formula, space group, case, method, remark, V/N [Å3/atom], measured
MgLaIrGe2, I-4m2, +2.4% uniaxial strain along [001], HSEsol, -, 19.3, -
Pd3Au2AgIn2, R3m, -, SevenNet-0 (machine-learned potential), -, 17.7, -
Mg3Hg3Se5Te, P3m1, -, PBEsol, -, 28.5, -
TlInCuCl2Br2, Cmcm, -, PBEsol, -, 25.2, -
Sc4P2SbAsO16, Immm, +2.4% uniaxial strain along [010], PBEsol, -, 10.6, -
Zr2TaVGe2, Immm, -, HSE06, -, 17.6, -
Rh4AuMg3, I41/amd, -, PET-MAD-S 1.6 (machine-learned potential), -, 14.9, -
K2NaLaF6, P4/mbm, -, MS1, -, 18.6, -
Ca4Sb2S, I-42d, -0.5% biaxial strain in the (001) plane, SevenNet-0 (machine-learned potential), -, 28.7, -
TiPt2S2Se4, P-3m1, -2% biaxial strain in the (0001) plane, GFN1-xTB (tight binding), doubtful: it relaxed to a cell whose proportions differ from the given one's by over 8%, 17.7, -
Pb7S3SeTe3, R3m, -, PBEsol, -, 29.2, -
V5Mo2, I4/mmm, -, PET-OMat-S (machine-learned potential), -, 14.1, -
MgHf2Pt4Zn, R-3m, -1.2% uniaxial strain along [0001], MACE-MPA-0 (machine-learned potential), -, 16.8, -
Fe2Rh3Pt2, C2/m, -, PBEsol, not the ground state, 13.5, -
InGa2AlAs4, P-42m, -, PBEsol, -, 24.0, -
Rh3Co4Ag, Pmm2, -, SevenNet-0 (machine-learned potential), -, 13.2, -
MoPt3, Pmmm, -, MS-B86bl, -, 14.9, -
RuCo3GeSi3, R3, -, PBEsol, -, 11.6, -
Cu3Au-type TiIr3, -, -, WC, -, 14.2, volume 14.36 Å³/atom (diffraction)
CaLaIr3Rh, R-3m, -, PET-MAD-S 1.6 (machine-learned potential), -, 18.4, -
La2S2Te, I4/mmm, -, PBEsol, -, 29.0, -
SrNi2Si2, I4/mmm, -, HSE06, -, 16.8, -
Ta2RuAl3, P63/mmc, -, r2SCAN, -, 15.3, -
LiNbSe3, R-3, -, HSE06, -, 22.6, -